Q: What does r2SCAN give for ordered Hf0.5Ti0.5V2H4 in I-4?
A: The calculated bandgap is 0.00 eV.

Task: estimate the r2SCAN result for NiSi (010) in Pmmn (film thickness 11.5 Å).
Answer: DOS near E_F (about ±0.2 eV) 0.334 states/eV per atom

Task: estimate the HSE03 result for a 2D sheet of ZrSSe.
Answer: ionization energy 6.24 eV

Task: estimate the r2SCAN result for beta-Nb2N (10-10) in P-31m (film thickness 18.2 Å) (remark: doubtful: it includes the strain energy of another functional's geometry).
Answer: surface energy σ 2.86 J m⁻²

Task: estimate the LDA result for SnBiSbTe4 in R3m.
Answer: calculated minimum direct energy gap 0.189 eV

Q: What does LDA give for FeB-type TiSi (001) (film thickness 9.9 Å)?
A: The WF is 4.31 eV.

Task: estimate the PBEsol result for CoAgAs4 in R-3m.
Answer: DOS near E_F (about ±0.4 eV) 0.449 states/eV per atom

Task: estimate the PET-OMat-S (machine-learned potential) result for TiMoN in P3m1.
Answer: lowest Γ-point phonon frequency excluding acoustic modes (imaginary reported as negative) 169.7 cm⁻¹

Q: What does r2SCAN give for a sheet of Y3I2Cl?
A: The nearest-neighbor distance averaged over all atoms is 2.875 Å, the vertical height h between the lowest and highest atoms is 7.147 Å, the lattice parameter a is 6.772 Å, the mean Cl–neighbor distance (3 nearest neighbors) is 2.749 Å and the mean I–neighbor distance (3 nearest neighbors) is 3.127 Å.

Task: estimate the LDA result for NbRu2Al (110) in P4/mmm (film thickness 8.7 Å).
Answer: nearest-neighbor distance averaged over all atoms 2.561 Å, distance between the top and bottom atomic planes of the slab 6.649 Å and minimum atomic pair distance r_min 2.498 Å

Q: What does r2SCAN give for a film with its surfaces parallel to the (0001) planes of Fe3Sn (film thickness ~8 Å)?
A: The WF is 4.57 eV.

Task: estimate the PBEsol result for a Va_As^{×} center (site 1 of 2) in ordered GaAs0.75Sb0.25 in Amm2 (supercell of 32 atoms).
Answer: average outward displacement of the defect's nearest neighbors -0.205 Å and largest displacement of a host atom 1.050 Å

Q: What does PBE give for a Va_N^{×} center (next to 4 Hf and 2 Zr) in ordered Hf0.5Zr0.5N in P4/mmm (biaxially strained by +1% in the (001) plane, cell of 32 atoms)?
A: The DOS near E_F (about ±0.4 eV) is 0.333 states/eV per atom.

Q: What does PBE give for the (11-20) surface of NiCuIn in P3m1 (8.4 Å film) (remark: doubtful: it includes the strain energy of another functional's geometry)?
A: The surface energy σ is 1.01 J m⁻².

Task: estimate the PBE+D3 result for an O_i^{×} center in MgZn2O3 in P63mc (supercell of 36 atoms).
Answer: calculated largest eigenvalue gap in the neighborhood of the Fermi level 1.650 eV and calculated energy gap between occupied and unoccupied states 1.650 eV
In the lab, MgZn2O3 (alloy, P63mc) shows a band gap of 3.99 eV (film, optical transmission).

Q: What does GFN1-xTB (tight binding) give for HfSi2N4 in Pm?
A: The calculated bandgap is 1.57 eV.

Task: estimate the PBEsol result for TaW2Ge2Si4 (010) in Cm (film thickness 6.9 Å).
Answer: DOS near E_F (about ±0.2 eV) 0.700 states/eV per atom

Task: estimate the r2SCAN+rVV10 result for a 2D sheet of WSSe in Cm (2 monolayers) (remark: doubtful).
Answer: ionization energy 5.45 eV

Q: What does PBEsol give for xenotime YPO4 (110) in I41/amd (film thickness 9.7 Å)?
A: The calculated minimum direct energy gap is 4.874 eV.
Experiment gives bulk YPO4 (I41/amd) an optical gap of 8.55 eV (powder, 7 K, exciton peak in VUV luminescence excitation spectrum).

Task: estimate the PET-OMat-S+D3(BJ) (machine-learned potential) result for a Va_Mg^{×} center (site 1 of 3) in Mg3CdZn2O6 in P3m1 (36-atom cell, μ_i = μ_i(pure element)).
Answer: ΔE_f 8.68 eV

Task: estimate the PBE result for MnP-type PdSi (010) in Pnma (film thickness 6.9 Å).
Answer: WF 4.62 eV

Task: estimate the PET-OMat-S (machine-learned potential) result for a Va_C^{×} center (site 1 of 2) in 2H graphite (C) (36-atom cell, μ_i = μ_i(pure element)) (remark: doubtful: it includes the strain energy of another functional's geometry).
Answer: ΔE_f 7.44 eV

Task: estimate the HSE06@PBE result for a Va_Si^{×} center in ordered MgGe0.5Si0.5N2 in Pc (supercell of 32 atoms).
Answer: calculated largest eigenvalue gap in the neighborhood of the Fermi level 1.827 eV, calculated energy gap between occupied and unoccupied states 1.717 eV, total spin moment per cell 2 Bohr magnetons and largest atomic spin magnetic moment 0.270 Bohr magnetons

Task: estimate the PBE result for a neutral In interstitial in In2PAs in R3m (28-atom cell, from the pure elements) (remark: doubtful).
Answer: ΔE_f 2.38 eV